Computed values

GGA-PBE run on SnGeSi (space group P3m1, trigonal), (11-20)-oriented surface, film thickness: 8.3 Å, termination: H (remark: doubtful: it includes the strain energy of another functional's geometry) finished: surface energy relative to the bulk and H2 molecules = 0.141 J/m²
r²SCAN run on CdBiS2Br (space group C2/m), (010) surface, 6.0 Å film finished: surface energy = 0.6 J/m2
revTPSS run on Th2SiGeO8 (space group I-4m2, tetragonal) finished: formation energy = -3.1 eV/atom
GGA-PBE run on CaF2-type platinum dialuminide, (311)-oriented surface, thickness t = 10.7 Å finished: density of states within about 0.2 eV of the Fermi level = 0.470 states/eV per atom
HSE run on InGaN2 (space group I-42d), Cd substituting for Ga, 1 in 8 finished: computed gap between filled and empty levels = 0.000 eV, largest spin moment on one atom = 0.182 μB
GGA-PBEsol run on Ga3As2Sb (space group C2), (100) surface, 18.5 Å film finished: computed smallest direct gap = 0.555 eV
MACE-MPA-0 (machine-learned potential) run on HfZrTiSe6 (space group P312) (remark: doubtful: it includes the strain energy of another functional's geometry) finished: formation energy = -1.2 eV/atom
r²SCAN run on Ni3S2 (space group R32), (0001) surface, 4.7 Å film finished: density of states within about 0.2 eV of the Fermi level = 1.139 states/eV per atom
LDA run on InGaAlAs3 (space group P3m1, trigonal), (11-20)-oriented surface, thickness t = 4.1 Å finished: mean distance to the nearest neighbour = 2.419 Å, distance between the film's outermost nuclei = 2.796 Å, shortest distance between two atoms = 2.383 Å
GGA-PBE run on HfZr2CN2 (space group Imm2, orthorhombic), (010)-oriented surface, thickness t = 6.9 Å finished: work function = 2.6 eV
HSE run on SnO (tin(II) oxide) (space group Pmn21, orthorhombic), two-dimensional (2D) nanosheet, N = 4 layers finished: computed band gap = 2.5 eV; vs experiment: SnO (P4/nmm): optical gap = 4.2 eV (nanostructure, 1 layer, electron energy-loss onset)
PBE+D3 run on Cu (copper), (110)-oriented surface, thickness t = 3.9 Å finished: density of states within about 0.2 eV of the Fermi level = 0.332 states/eV per atom
LDA run on TiTaNbC3 (space group I4mm, tetragonal), neutral titanium vacancy (V_Ti), 30 atoms per supercell, pure elements as reference finished: formation energy = 6.5 eV
SevenNet-l3i5 (machine-learned potential) run on InAlO3 (space group P63/mmc), N substituting for O (4-fold site), 1 in 18 finished: substitution energy = 4.7 eV
rSCAN run on tetradymite-type Sb2SeTe2 (remark: doubtful: it includes the strain energy of another functional's geometry) finished: formation energy = -0.2 eV/atom
GGA-PBE run on chalcopyrite copper aluminium disulphide, iodine-for-sulfur substitution (I_S), 1 out of 16 finished: computed widest gap near the Fermi level = 1.003 eV, computed gap between filled and empty levels = 0.000 eV; vs experiment: undoped CuAlS2 (chalcopyrite, I-42d): band gap = 3.5 eV (direct)